Simulation summary

Task: estimate the r2SCAN+D3(BJ) result for the barium tungsten sulfide BaWS4 (space group I41/a, no. 88).
Answer: atomic volume 28.2 Å^3/atom

Task: estimate the r2SCAN+SOC result for AuAgIn4 (space group P4/mmm).
Answer: atomic volume 23.7 Å^3/atom

Q: What does rev-vdW-DF2 give for the La-Y-In-Al compound LaYInAl (space group F-43m, no. 216)?
A: The atomic volume is 27.2 Å^3/atom.

Task: estimate the vdW-DF2 result for AlBNP (space group Pmc21, no. 26).
Answer: atomic volume 12.1 Å^3/atom

Task: estimate the OFR2 result for MnP-type IrSi (space group Pnma).
Answer: atomic volume 14.1 Å^3/atom
Experimentally, it has a volume of 13.99 Å³/atom (diffraction).

Q: What does rSCAN give for the indium gallium aluminum nitride InGaAl2N4 (space group R3m, no. 160)?
A: The atomic volume is 11.9 Å^3/atom.

Q: What does PBEsol give for AsGa2In4N5 (space group P3m1, no. 156)?
A: The atomic volume is 15.7 Å^3/atom.

Task: estimate the optB88-vdW result for the lanthanum cobalt boride LaCo2B2 (space group I4/mmm, no. 139) (external pressure of 3 GPa).
Answer: atomic volume 13.1 Å^3/atom

Q: What does PBEsol give for the tin manganese oxide Sn3MnO (space group Pm-3m, no. 221)?
A: The atomic volume is 20.4 Å^3/atom.

Task: estimate the HSE06 result for AgAlS2 (space group P3m1).
Answer: atomic volume 18.4 Å^3/atom
Measurements on it find a volume of 18.14 Å³/atom (diffraction).

Task: estimate the HSE06 result for the strontium lead selenide SrPbSe2 (space group R-3m, no. 166).
Answer: atomic volume 30.3 Å^3/atom

Q: What does HSE06 give for the La-Sc compound La4Sc (space group R-3m, no. 166)?
A: The atomic volume is 35.6 Å^3/atom.

Q: What does r2SCAN+rVV10 give for GeIn2PbTe2 (space group Cm, no. 8) (under biaxial strain of +2% in the (001) plane)?
A: The atomic volume is 35.4 Å^3/atom.

Q: What does LDA give for YInS3 (space group Pnma)?
A: The atomic volume is 20.8 Å^3/atom.

Task: estimate the HSE06 result for As2B4InP3 (space group Imm2, no. 44).
Answer: atomic volume 14.6 Å^3/atom

Task: estimate the LDA result for MoSi2-type Au2Al (space group I4/mmm) (-1% biaxial strain in the (001) plane).
Answer: atomic volume 15.7 Å^3/atom

Q: What does PBEsol give for MgZn3O4 (space group P3m1) (+0.75% uniaxial strain along [0001])?
A: The atomic volume is 11.8 Å^3/atom.

Task: estimate the PBEsol result for MgNb2O6 (space group P21/c).
Answer: atomic volume 11.9 Å^3/atom
In the lab, MgNb2O6 (Pbcn) shows a volume of 11.31 Å³/atom (diffraction).

Q: What does PET-OMat-S (machine-learned potential) give for CGe4Si (space group P3m1, no. 156) (external pressure of 6 GPa)?
A: The atomic volume is 18.0 Å^3/atom.

Task: estimate the PET-MAD-S 1.6 (machine-learned potential) result for Cd2S2SeZn (space group Imm2, no. 44).
Answer: atomic volume 24.4 Å^3/atom

Q: What does LDA give for the cesium thallium chloride Cs2TlCl3 (space group Immm, no. 71) (under biaxial strain of +1.5% in the (001) plane)?
A: The atomic volume is 36.1 Å^3/atom.

Q: What does WC give for Al2GeMgN4 (space group I-42m, no. 121)?
A: The atomic volume is 11.2 Å^3/atom.

Q: What does r2SCAN give for the Ag-Cu compound Ag5Cu3 (space group P4/mmm, no. 123) (remark: doubtful: two programs disagree under PBEsol)?
A: The atomic volume is 15.1 Å^3/atom.

Q: What does HSE06+D3(BJ) give for BiPSe3 (space group R3m, no. 160) (external pressure of 3 GPa)?
A: The atomic volume is 21.8 Å^3/atom.

Q: What does PET-MAD-S 1.6 (machine-learned potential) give for the Mg-Y-Pd compound Mg2YPd3 (space group P4/mmm, no. 123)?
A: The atomic volume is 17.8 Å^3/atom.

Task: estimate the r2SCAN result for the barium indium oxide Ba2In2O5 (space group P4/mmm, no. 123).
Answer: atomic volume 16.5 Å^3/atom
When Ba2In2O5 (Ima2) is measured, the volume is 16.97 Å³/atom (diffraction).

Task: estimate the r2SCAN+SOC result for CNZr4 (space group I-4m2, no. 119).
Answer: atomic volume 16.9 Å^3/atom

Task: estimate the PET-MAD-S 1.6 (machine-learned potential) result for the cesium nitride CsN2 (space group I4/mmm, no. 139).
Answer: atomic volume 25.7 Å^3/atom

Q: What does PBEsol give for the V-Pd-Ni compound VPdNi (space group P-6m2, no. 187)?
A: The atomic volume is 12.6 Å^3/atom.

Task: estimate the HSE06 result for Na3Hg2In3Te8 (space group P-4) (at 1.5 GPa).
Answer: atomic volume 35.8 Å^3/atom

Q: What does MACE-MPA-0 (machine-learned potential) give for the gallium aluminum nitride GaAlN2 (space group Pmc21, no. 26) (under biaxial strain of -1% in the (001) plane)?
A: The atomic volume is 11.0 Å^3/atom.

Task: estimate the r2SCAN result for the sodium aluminum sulfide NaAlS2 (space group R-3m, no. 166).
Answer: atomic volume 17.8 Å^3/atom